DFT results

According to DFT (LDA), orthorhombic mercury zinc sulfide HgZnS₂ in Pmn2₁, No. 31 has a K_0 of 71 GPa.
According to PET-OMat-S (machine-learned potential), monoclinic magnesium silver gallium telluride MgAgGaTe₃ in Cm, No. 8 has a K_0 of 37 GPa.
At the PET-MAD-S 1.6+D3(BJ) (machine-learned potential) level, tetragonal indium gallium aluminum phosphide In₄GaAl₃P₈ in I-4m2, No. 119 shows a K_0 of 74 GPa.
According to DFT (LDA), Zn4HgO5 in I4/m has a K_0 of 195 GPa.
At the DFT-PBEsol level, rhombohedral Ge₅S₄Se in R-3m, No. 166 shows a K_0 of 71 GPa.
At the PET-OMat-S (machine-learned potential) level, rhombohedral indium gallium antimonide In₃GaSb₄ in R3m, No. 160 shows a K_0 of 38 GPa.
According to DFT-PBEsol, cubic intermetallic Co₂LiSn in Fm-3m, No. 225 has a K_0 of 143 GPa.
According to hybrid DFT (HSE06), Pt2SiGe3 in Pn-3m has a K_0 of 142 GPa.
At the AM05 level, cubic lithium technetium fluoride LiTcF₆ in Fm-3m, No. 225 shows a K_0 of 29 GPa.
At the PET-OMat-S (machine-learned potential) level, BaAgBr3 in C2/m shows a K_0 of 20 GPa.
When Mg2GeO4 (Pnma) is measured, the bulk modulus is 124.6 GPa (powder, synchrotron XRD in a diamond-anvil cell). At the DFT-PBEsol level, Mg2GeO4 in P-3m1 shows a K_0 of 115 GPa.
At the rVV10 level, monoclinic Ga₂STe in C2/m, No. 12 shows a K_0 of 28 GPa.
According to MACE-MPA-0 (machine-learned potential), hexagonal titanium niobium silicide Ti₂NbSi₃ in P-6m2, No. 187 has a K_0 of 122 GPa.
According to DFT-PBEsol, cubic intermetallic NbNiCo₄ in F-43m, No. 216 has a K_0 of 226 GPa.
At the DFT (r2SCAN) level, trigonal platinum copper boride Pt₂CuB in P-3m1, No. 164 shows a K_0 of 194 GPa.
At the MACE-MPA-0 (machine-learned potential) level, monoclinic intermetallic TaTiMo₁₀ in C2/m, No. 12 shows a K_0 of 292 GPa.